r2SCAN predicts that M'-type YTaO4 has a computed bandgap energy of 4.59 eV. As measured, it has an optical gap of 5.1 eV (at an unstated temperature, from absorption and luminescence, on a powder).

r²SCAN+U predicts that MnFeO4 (space group I41md) has a computed bandgap energy of 0.81 eV.

HSEsol gives Li2SrSnSe4 (space group I-42m, No. 121) a computed bandgap energy of 2.57 eV.

HSE06 gives Ir2SbAsTe2 (space group P21) a computed bandgap energy of 1.15 eV.

r²SCAN+U gives CaMn(CO3)2 (space group R-3) a computed bandgap energy of 4.47 eV.

HSEsol predicts that vacancy-ordered double perovskite Cs2PtBr6 has a computed bandgap energy of 2.43 eV. In experiments on it, the optical gap is 1.88 eV (powder).

HSE06 gives LiMoF4 (space group P2/c, No. 13) a computed bandgap energy of 4.33 eV.

r2SCAN predicts that Ba(N3)2 (space group Fddd) has a computed bandgap energy of 4.10 eV.

r2SCAN gives RbF3 (space group P2_13, No. 198) a computed bandgap energy of 2.96 eV.

evGW0 predicts that SrB2O3F2 (space group P31m, No. 157) has a computed bandgap energy of 11.18 eV.

HSEsol gives Ag2CdSI2 (space group Cmc21) a computed bandgap energy of 2.12 eV.

r2SCAN predicts that CaPt2Si2 (space group I4/mmm, No. 139) (no spin) has a computed bandgap energy of 0.00 eV.

r2SCAN gives La4Mg2RuSi3 (space group Immm) (no spin) a computed bandgap energy of 0.00 eV.

HSE06 predicts that Ca3PBr3 (space group Pm-3m, No. 221) has a computed bandgap energy of 2.53 eV.

HSE06 gives ordered Cs1.5Rb0.5O (space group Pm, No. 6) a computed bandgap energy of 1.99 eV.

HSE06 gives LiAsSe2 (space group Pca21) a computed bandgap energy of 1.42 eV. In the lab, LiAsSe2 (Cc) shows an optical gap of 1.06 eV (at an unstated temperature).

r²SCAN+U predicts that NiRuOF6 (space group Cm, No. 8) has a computed bandgap energy of 0.74 eV.

r2SCAN predicts that Mn3Co6Sn2As (space group Immm, No. 71) has a computed bandgap energy of 0.00 eV.

HSE06 gives antiperovskite Sr3SbN (space group Pm-3m, No. 221) a computed bandgap energy of 0.96 eV. In experiments on it, the band gap is 1.15 eV (powder, diffuse reflectance).

HSE06 gives Mg3P2 (space group C2/m, No. 12) a computed bandgap energy of 2.39 eV. In experiments on Mg3P2 (Ia-3), the band gap is 1.6 eV (approximate value).

HSE06 predicts that Ba2HfMoO6 (space group P4/mmm, No. 123) has a computed bandgap energy of 0.00 eV.

HSE06 gives BaSr2SnS4 (space group P4/mmm) a computed bandgap energy of 1.12 eV.

r2SCAN predicts that Na5TlO4 (space group P2_12_12, No. 18) has a computed bandgap energy of 1.40 eV.

HSE06 gives wolframite-type FeVO4 (space group P2/c, No. 13) a computed bandgap energy of 2.82 eV. Measurements on FeVO4 (P-1) find an optical gap of 2.1 eV.

DD-r²SCANH with spin-orbit coupling gives AgTiO2F perovskite a computed bandgap energy of 2.88 eV.

r²SCAN+D4 predicts that LaBiOSe2 (space group P2_1/m, No. 11) has a computed bandgap energy of 0.88 eV.

r2SCAN predicts that LiLaO2 (space group Pca21) has a computed bandgap energy of 4.69 eV.

r2SCAN predicts that TiPdSn (space group P6_3/mmc, No. 194) has a computed bandgap energy of 0.00 eV.

r²SCAN+rVV10 gives LiPbF3 (space group R3c) a computed bandgap energy of 4.71 eV.

HSE06 gives Tl5AsS4 (space group Cm) a computed bandgap energy of 1.22 eV.

HSE06 gives cristobalite-type BAsO4 (space group I-4) a computed bandgap energy of 6.86 eV.

HSE06 predicts that β-PtBr2 (space group R-3) has a computed bandgap energy of 2.65 eV.